{"compound": "YCo2B5C", "space_group": "Imm2", "method": "DFT (PBE)", "ΔE_f [eV atom⁻¹]": -0.34}
{"compound": "K2NiMnCl6", "space_group": "P4/mbm, no. 127", "method": "r²SCAN+U+rVV10", "ΔE_f [eV atom⁻¹]": -1.71}
{"compound": "CsNb2Cl5", "space_group": "I4mm, no. 107", "method": "r²SCAN+rVV10", "ΔE_f [eV atom⁻¹]": -1.18}
{"compound": "Co2(PO4)F", "space_group": "P-1, no. 2", "method": "r²SCAN+U", "ΔE_f [eV atom⁻¹]": -2.06}
{"compound": "Cr3O4(OH)2", "space_group": "Cm, no. 8", "method": "r2SCAN meta-GGA", "ΔE_f [eV atom⁻¹]": -1.95}
{"compound": "Na2CuP", "space_group": "P6_3/mmc, no. 194", "method": "r²SCAN+rVV10", "ΔE_f [eV atom⁻¹]": -0.33}
{"compound": "CsGeBr2Cl", "space_group": "Cm, no. 8", "method": "r²SCAN+rVV10", "ΔE_f [eV atom⁻¹]": -1.35}
{"compound": "CrAl4", "space_group": "I4/m", "measured": "CrAl4 (phase not stated): formation enthalpy -16.4 kcal/mol (298 K)", "method": "r2SCAN meta-GGA", "ΔE_f [eV atom⁻¹]": -0.10}
{"compound": "Ti2ReCu2H2", "space_group": "I4mm", "method": "r2SCAN meta-GGA", "ΔE_f [eV atom⁻¹]": -0.17}
{"compound": "CaGe2P2", "space_group": "R-3m", "method": "r2SCAN meta-GGA", "ΔE_f [eV atom⁻¹]": -0.48}
{"compound": "antifluorite rubidium sulphide", "space_group": "Fm-3m, no. 225", "measured": "formation enthalpy -83.2 kcal/mol (298 K)", "method": "DFT (PBE)", "ΔE_f [eV atom⁻¹]": -1.02}
{"compound": "rock-salt calcium telluride", "system": "spin-restricted", "measured": "CaTe (Fm-3m): formation enthalpy -272.1 kJ/mol", "method": "r2SCAN meta-GGA", "ΔE_f [eV atom⁻¹]": -1.93}
{"compound": "Cs2TlPb2", "space_group": "C2/c, no. 15", "method": "DFT (PBE)", "ΔE_f [eV atom⁻¹]": -0.18}
{"compound": "ScBe2C2", "space_group": "P-3m1, no. 164", "method": "DFT (PBE)", "ΔE_f [eV atom⁻¹]": -0.26}
{"compound": "NiTi(OH)6", "space_group": "R3, no. 146", "method": "r²SCAN+U+rVV10", "ΔE_f [eV atom⁻¹]": -1.55}
{"compound": "Cu2GeO4", "space_group": "P4/nmm, no. 129", "method": "r2SCAN meta-GGA", "ΔE_f [eV atom⁻¹]": -1.13}
{"compound": "MgS", "space_group": "F-43m", "measured": "MgS (niningerite, Fm-3m): formation enthalpy -348 kJ/mol, or -1.8 eV/atom (298.15 K)", "method": "r²SCAN+rVV10", "ΔE_f [eV atom⁻¹]": -1.64}
{"compound": "K3Bi2Cl9", "space_group": "P321, no. 150", "method": "r²SCAN+rVV10", "ΔE_f [eV atom⁻¹]": -1.68}
{"compound": "K3(B2H7)(B12H12)", "space_group": "P1, no. 1", "system": "spin-restricted", "method": "r2SCAN meta-GGA", "ΔE_f [eV atom⁻¹]": -0.36}
{"compound": "zirconium oxide", "space_group": "C2/m, no. 12", "measured": "ZrO2 (P21/c): formation enthalpy -1097 kJ/mol (298 K, NIST-JANAF thermochemical tables)", "method": "r2SCAN meta-GGA", "ΔE_f [eV atom⁻¹]": -3.65}
{"compound": "Re7CoN2", "space_group": "Pmm2", "method": "r2SCAN meta-GGA", "ΔE_f [eV atom⁻¹]": -0.01}
{"compound": "RbScI3", "space_group": "P6_3/mmc, no. 194", "method": "r²SCAN+rVV10", "ΔE_f [eV atom⁻¹]": -1.47}
{"compound": "NaScSbBr", "space_group": "P4/mmm", "system": "no spin", "method": "r2SCAN meta-GGA", "ΔE_f [eV atom⁻¹]": -1.43}
{"compound": "α-LiAlO2", "space_group": "R-3m", "measured": "LiAlO2 (phase not stated): formation enthalpy -1188.7 kJ/mol (298 K)", "method": "r²SCAN+rVV10", "ΔE_f [eV atom⁻¹]": -3.01}